Simulation summary

MnAu₅ [Pmmn], no spin / LDA / mean density of states in a window of roughly ±0.4 eV centred on EF: 1.343 states/eV per atom
Hf₃WSi₂C₆ [P3m1] / BEEF-vdW / mean density of states in a window of roughly ±0.4 eV centred on EF: 0.333 states/eV per atom
Mg2ScNi9 [R-3m], -1% biaxial strain in the (0001) plane / GAM / mean density of states in a window of roughly ±0.4 eV centred on EF: 1.015 states/eV per atom / spin polarisation near the Fermi level: -38.22 % / largest local magnetic moment (spin contribution): 0.354 μB
Fe₃Sn₄ [C2/m], at 1.5 GPa / GGA-PBEsol / mean density of states in a window of roughly ±0.4 eV centred on EF: 0.701 states/eV per atom / largest local magnetic moment (spin contribution): 2.063 μB
tetragonal bilayer Ruddlesden–Popper La-327 / r²SCAN / mean density of states in a window of roughly ±0.4 eV centred on EF: 0.098 states/eV per atom / spin polarisation near the Fermi level: 97.70 % / largest local magnetic moment (spin contribution): 1.342 μB [experiment: La3Ni2O7 (Cmcm): ordered moment 0.66 μB (powder, for Ni, 4 K, muon spin rotation)]
TiAg₆Al₅ [Cmmm] / MS2 / mean density of states in a window of roughly ±0.4 eV centred on EF: 0.423 states/eV per atom
U₄ReOsAl₆ [P3̄m1] / MS-B86bl / mean density of states in a window of roughly ±0.4 eV centred on EF: 1.467 states/eV per atom / spin polarisation near the Fermi level: 50.92 % / largest local magnetic moment (spin contribution): 2.117 μB
Fe₄CoNi₁₅ [P4/mmm] / HSE / mean density of states in a window of roughly ±0.4 eV centred on EF: 0.212 states/eV per atom / spin polarisation near the Fermi level: -3.06 % / largest local magnetic moment (spin contribution): 3.545 μB
TiPdGe [Pnma], at 20 GPa / r²SCAN / mean density of states in a window of roughly ±0.4 eV centred on EF: 0.343 states/eV per atom
Pb₂Ge₃HgTe₆ [C2/m] / HSE / mean density of states in a window of roughly ±0.4 eV centred on EF: 0.246 states/eV per atom
Cr2CdC [Cm], spins 120° spiral / LDA / mean density of states in a window of roughly ±0.4 eV centred on EF: 0.855 states/eV per atom
MnCoP₂ [P4/mmm], at 6 GPa / SCAN / mean density of states in a window of roughly ±0.4 eV centred on EF: 0.709 states/eV per atom